Benchmark for Ho2Si2O7 (P-1)

Density: expt.: 6110 kg/m³, or 6.11 g/cm³ (293 K) | calculated: r2SCAN 6.39 g/cm³
Volume: expt.: 11.91 Å³/atom (diffraction) | calculated: r2SCAN 11.76 Å³/atom